## Mo<sub>3</sub>Se<sub>5</sub>S, 2D form, both in-plane lattice constants changed by +0.75%
HSE06 results
theoretical smallest direct gap: 1.870 eV

## Ag2ZnGeS4 in I-4
GLLB-SC results
theoretical smallest direct gap: 2.041 eV
experiment: Ag2ZnGeS4 (tetragonal, I-42m): band gap = 2.5 eV

## GaAl<sub>2</sub>N<sub>2</sub>P in P2<sub>1</sub>, under uniaxial strain of +3% in the [100] direction
PBE results
theoretical smallest direct gap: 2.477 eV

## anatase-type zirconia, -3% biaxial strain in (110), no Poisson relaxation
LDA results
theoretical smallest direct gap: 4.111 eV
experiment: unstrained ZrO2 (monoclinic, P21/c): smallest direct gap = 5.3 eV (electron energy loss spectroscopy)

## LiNaTa<sub>2</sub>O<sub>6</sub> in P4/mmm
LAK results
theoretical smallest direct gap: 3.085 eV

## ZrTiO4 in I-4m2
GLLB-SC results
theoretical smallest direct gap: 4.547 eV
experiment: ZrTiO4 (alloy, Pbcn): band gap = 3.65 eV (diffuse reflectance at room temperature)

## thallium arsenic selenide (Tl<sub>3</sub>AsSe<sub>3</sub>) in R3m
HSE06@PBE results
theoretical smallest direct gap: 1.215 eV
experiment: band gap = 1.3 eV

## LaY<sub>3</sub>O<sub>6</sub> in Cm, under uniaxial strain of +1.6% in the [001] direction
HSE06@PBE results
theoretical smallest direct gap: 6.040 eV

## BaTiO3 in Amm2, +0.5% biaxial strain in the (001) plane
LDA results
theoretical smallest direct gap: 2.847 eV
experiment: unstrained BaTiO3 (P4mm): smallest direct gap = 3.05 eV (298 K, optical absorption)

## RbCs<sub>3</sub>BrICl<sub>2</sub> in P4/mmm
HSE06@PBE results
theoretical smallest direct gap: 5.168 eV

## Pb<sub>2</sub>HfSnO<sub>6</sub> in Fm-3m
PBE results
theoretical smallest direct gap: 2.525 eV

## Mg<sub>2</sub>ZnO<sub>3</sub> in C2/m, (010) biaxial strain, ε = -3%
HSE06@PBE results
theoretical smallest direct gap: 5.186 eV